Calculations on Cu3ZnAsO8 (R3m) with DFT (r2SCAN) yield a net spin moment of 0.0 μB per atom.

With DFT (r2SCAN), we obtain for Ag5Pb2O6 (P-31m) a volume per atom of 15 Å³ per atom. Measurements on it find a volume of 15.13 Å³/atom (diffraction).